Calculated properties

MoV2Ti (Immm); DFT (PBEsol); density of electronic states g(E) within roughly 0.4 eV on either side of the Fermi level 1.344 states/eV per atom
D022 TaAl3 (I4/mmm); r2SCAN meta-GGA; unit-cell edge length a 3.836 angstrom; c lattice constant 8.505 angstrom; density ρ 6.951 g/cm³; average nearest-neighbor distance 2.712 angstrom; mean separation ⟨d⟩ between tantalum and its 12 closest neighbors 2.813 angstrom; vs observed: a = 3.839, c = 8.535 Å (D022), density 7.02 g/cm³ (298 K)
Zn2SiGeP4 (Pc), (2+2) SL; r2SCAN meta-GGA; ΔHf -0.2 eV/atom
neptunyl fluoride, two-dimensional structure, two monolayers in the same orientation, oxygen above oxygen; rev-vdW-DF2 (remark: doubtful); WF 7.3 eV
1T-PdSe2 (P-3m1); HSEsol; calculated energy gap 0.0 eV; vs observed: PdSe2 (Pbca): band gap 0.4 eV (powder, resistivity)
InNi2Cu2Y (Imm2), (1+1) SL; DFT (PBEsol); V/N 15 A^3/atom
VCa2O3 (P-3m1); HSE12s (remark: not the ground state); calculated energy gap 2.7 eV
SnIn2LiSr (I4mm); PET-OMat-S (machine-learned potential); elastic stiffness c44 19.28 GPa; maximum zone-centre vibrational frequency of the computational cell 392.8 1/cm; Hill-averaged Poisson ratio 0.250; speed of sound (longitudinal, polycrystalline) 3.137 km s⁻¹; speed of sound (shear waves, polycrystal) 1.811 km s⁻¹; elastic Debye temperature θD 199.0 K